We ran r2SCAN meta-GGA on monoclinic K3Au3Ga (#12) and found that its modulus of elasticity in shear is 11 GPa and its Young's modulus of elasticity is 29 GPa. We ran derived from HSE06, and from the study of self-trapping (r2SCAN, with the carrier's self-interaction removed), with any spin-orbit correction on CaMgSiO4 olivine and found that its calculated band gap (including any spin-orbit correction) minus the self-trapped hole level depth is 4.29 eV. When triclinic RuSb7Te16F48 (#1) is calculated with r2SCAN+rVV10 (remark: the magnetic order is undecided), the net spin moment is 0.04 μB per atom. When triclinic Ba3SrLa8F32 (#1) is calculated with PBE0, the high-frequency dielectric constant ε∞ is 2.53, the min. optical phonon freq. (Γ point) is 53 1/cm and the wavenumber of the highest vibrational mode at the Brillouin zone center with TO–LO splitting is 454 1/cm. We ran r2SCAN meta-GGA on interstitial Si in Nb3N (Pnma) and found that its Eb of one added Si atom is 0.33 eV, its relaxation volume of one Si interstitial is 14.9 Å^3 and its M_tot(host cell + one Si atom) − M_tot(host cell) is 0.00 Bohr magnetons. We ran r2SCAN+U+rVV10 on a (10-1)-oriented monoclinic Ni5O6 surface (#12) and found that its ionization energy is 5.59 eV. When monoclinic Ca8WMo15O32 (#5) is calculated with r2SCAN+U, the density ρ is 5.34 g/cm3 and the energy above the convex hull of competing phases is 54 meV per atom. We ran r2SCAN meta-GGA on tetragonal PaC2 (#139) and found that its net spin moment is 0.00 μB per atom. We ran r2SCAN+D4 on the (001) surface of NbS3-I (P-1) and found that its surface energy is 0.14 J/m^2. We ran HSE06 with spin-orbit coupling where it matters, at 300 K on tetragonal Al2BiAs (#115) and found that its HSE06 density-of-states hole mass mdh is 0.15 mₑ. We ran the study of adsorption in HSE06 (starting from r2SCAN's structures) on the (010) surface of AgZnGaSe3 (Cm) and found that its E_ads of CO (HSE06) is -0.22 eV. We ran QSGW on monoclinic TiS3 (#11) and found that its Eg^dir (QSGW) is 1.25 eV. As measured, it has an optical gap of 1.07 eV (at an unstated temperature, from the photocurrent's spectrum, on interconnected ribbons). When NaSr6Nb(BO3)6 (R-3) is calculated with r2SCAN meta-GGA, the density ρ is 4.10 g/cm3, the energy above the convex hull of competing phases is 22 meV per atom and the cohesive energy (E_coh) is 6.29 eV atom⁻¹. When orthorhombic Sc2Si (#62) is calculated with r2SCAN meta-GGA, the density ρ is 3.19 g/cm3, the energy above the convex hull of competing phases is 58 meV per atom, the cohesive energy (E_coh) is 4.90 eV atom⁻¹ and the electronic density of states at the Fermi level N(EF) is 0.45 per eV per atom. When hexagonal LiBa2Cu (#194) is calculated with r2SCAN+rVV10, the net spin moment is 0.00 μB per atom. We ran r2SCAN meta-GGA on a (0001)-oriented hexagonal Zr5Ge3 surface (#193) (remark: on the Zr side of (0001), O next to Zr, H to Ge and Zr) and found that its Ea(H2O* dissociation, r2SCAN) is 0.19 eV and its TS energy for H2O bond scission calculated with the r2SCAN meta-GGA is -0.744 eV.